Simulation summary

ordered Na0.75Li0.25FeSe2 (No. 1) by DFT-PBE → net magnetic moment μ 0.00 μB/atom
CuNi (P-6m2), at 2.5 GPa by LDA (VWN) (remark: doubtful) → net magnetic moment μ 0.00 μB/atom
LiGd2RuO6 (P21/c) by PBE+U → net magnetic moment μ 0.00 μB/atom
TaCo2 (No. 227), (111) plane strained biaxially by +1%, remaining dimensions unchanged by DFT-r2SCAN → net magnetic moment μ 1.01 μB/atom
TiCrCo2Sb2 (R3m), +1.5% uniaxial strain along [11-20], other dimensions held by vdW-DF → net magnetic moment μ 0.33 μB/atom
LaNi4Cu (No. 187) by DFT-PBEsol → net magnetic moment μ 0.09 μB/atom
FePtPdNi (No. 47) by DFT-PBE → net magnetic moment μ 1.16 μB/atom
Ba2TiRuO6 (No. 123), -1.5% (001) biaxial strain by WC (remark: doubtful) → net magnetic moment μ 0.00 μB/atom
Fe3PtNi3 (No. 160) by DFT-PBE → net magnetic moment μ 1.46 μB/atom
CrNb2CN2 (Immm), +2.4% biaxial strain in the (001) plane by DFT-PBEsol → net magnetic moment μ 0.34 μB/atom
LaBiFe2O6 (R3), spins ferromagnetic by HSE03 → net magnetic moment μ 1.00 μB/atom
MnFeNi (Cm) by DFT-PBE → net magnetic moment μ 0.00 μB/atom
Li2MgMn3O8 (No. 166), uniaxial [0001] strain of +2.4% by DFT-PBE → net magnetic moment μ 0.64 μB/atom [experiment: Li2MgMn3O8 (P4332): net moment 0.643 μB/atom (roughly, at 1.8 K, by magnetisation measurements, on a polycrystal)]
Nb3MoO8 (No. 65), -3% (100) biaxial strain by DFT-r2SCAN → net magnetic moment μ 0.21 μB/atom
Co7Ru (No. 229) by DFT-PBEsol → net magnetic moment μ 1.69 μB/atom
FeRhAl2 (No. 225), at the lattice parameters of LiRhAl2 by DFT-PBE (remark: doubtful) → net magnetic moment μ 0.07 μB/atom
elemental iron (Fe) (No. 139), -1% (001) biaxial strain by vdW-DF-C09 → net magnetic moment μ 0.00 μB/atom [experiment: Fe (bct, I4/mmm): saturation moment per atom 2.2 μB (40 K, 0.8 nm film on MgO(001), Au capped, polarised neutron reflection)]
dicalcium ruthenate (Ca2RuO4) (No. 64), uniaxial [010] strain of +1.5% by DFT-PBEsol → net magnetic moment μ 0.17 μB/atom
YNiFeO4 (No. 2) by DFT-r2SCAN → net magnetic moment μ 0.00 μB/atom
MgCuO2 (Amm2), on the lattice of MgSnO2 by DFT (LDA) → net magnetic moment μ 0.00 μB/atom
Bi2RuFeO6 (No. 146), +3% (0001) biaxial strain by DFT-PBE → net magnetic moment μ 0.37 μB/atom
Hf2TiVO8 (No. 8), uniaxial [001] strain of -2.25% by DFT-r2SCAN → net magnetic moment μ 0.08 μB/atom
CoPt2RuSi4 (Pm) by DFT-r2SCAN → net magnetic moment μ 0.03 μB/atom
Fe2Co3Pt (No. 65) by DFT-PBEsol → net magnetic moment μ 1.81 μB/atom